Simulation summary

GFN1-xTB (tight binding) run on open-framework silicon (Si24) finished: average electron effective mass = 0.40 m₀ [expt.: Si (phase not stated): electron mass 0.19 m_e (smallest effective mass)]
r²SCAN run on GeMn₃ (space group Pm-3m), -1.5% uniaxial strain parallel to [001] finished: mean density of states in a window of roughly ±0.2 eV centred on EF = 0.630 states/eV per atom, mean Fermi speed = 2.558 10⁵ m/s, degree of spin polarisation around EF = -33.22 %, largest local magnetic moment (spin contribution) = 3.070 μB [expt.: GeMn3 (P63/mmc): ordered moment 2.2 μB (for Mn, give or take 0.1, at 10 K, by polarised neutron diffraction, on a single crystal)]
PBEsol run on ordered Hg₀.₄Mg₀.₆S₀.₈Se₀.₂ (space group R3m), under +3% shear between [11-20] and [0001] finished: directional harmonic mean hole mass ⟨1/mh*⟩⁻¹ = 0.248 m₀, energy relative to the unstrained structure = 0.993 meV per atom, shear stress τ = 0.436 GPa
PET-OMat-S (machine-learned potential) run on Cd₂SSe₂Zn (space group Cmc2₁), -1.2% uniaxial strain parallel to [100] finished: energy relative to the unstrained structure = 0.648 meV per atom, longitudinal stress in uniaxial tension (+) or compression (−) = -0.654 GPa
r²SCAN run on Sn7S2Se2Te3 (space group R-3m) finished: volume per atom = 28.4 Å^3/atom
PBEsol run on BNTi₂ (space group Cmcm), +3% uniaxial strain parallel to [010] finished: mean density of states in a window of roughly ±0.2 eV centred on EF = 0.377 states/eV per atom, energy relative to the unstrained structure = 8.395 meV per atom, longitudinal stress in uniaxial tension (+) or compression (−) = 8.781 GPa
MACE-MPA-0 (machine-learned potential) run on BaCuZn₂ (space group Cmcm) finished: volume per atom = 23.7 Å^3/atom
PBEsol run on BaNiPb₂ (space group Cmcm) finished: mean density of states in a window of roughly ±0.2 eV centred on EF = 0.683 states/eV per atom, Voigt–Reuss–Hill shear modulus = 23.25 GPa, modulus of elasticity (Hill average) = 60.79 GPa, Poisson's ratio from the Hill-averaged bulk and shear moduli = 0.307, isotropic aggregate VP = 3.004 km/s, vt (polycrystal) = 1.584 km/s
r2SCAN+D3(BJ) run on AgGaSe₄Zn₂ (space group I-42m) (remark: doubtful: it includes the strain energy of another functional's geometry) finished: enthalpy of formation = -0.66 eV per atom
SevenNet-0+D3(BJ) (machine-learned potential) run on NaO₅PTi (space group C2/c) finished: enthalpy of formation = -2.66 eV per atom
PBEsol run on LiCN (lithium cyanide) (space group Pnma), under +1.2% shear between [001] and [010] finished: energy relative to the unstrained structure = 0.027 meV per atom, shear stress τ = 0.029 GPa
PBEsol run on ordered Hg₀.₃₇₅Cd₀.₆₂₅S₀.₈₇₅Se₀.₁₂₅ (space group P3m1), lattice parameters set to Hg₃Zn₅S₇Se values finished: theoretical minimum direct band gap = 0.380 eV
MACE-MPA-0 (machine-learned potential) run on AsO₆Y₃ (space group R-3) finished: bulk modulus K = 132 GPa
vdW-DF-C09 run on BS (boron monosulfide) (space group Fmm2) finished: theoretical VBM–CBM gap = 1.85 eV [expt.: BS (rhombohedral (r-BS), R-3m): optical gap 3.1 eV (powder, absorption onset at 400 nm, p-type, UV-vis absorption)]
r²SCAN run on WNb6 (space group C2/m) finished: mean distance d_avg of the 8 nearest atoms from the Nb site = 2.843 Å
r2SCAN-L run on PbAsSe (space group Pnna) finished: mean density of states in a window of roughly ±0.4 eV centred on EF = 0.401 states/eV per atom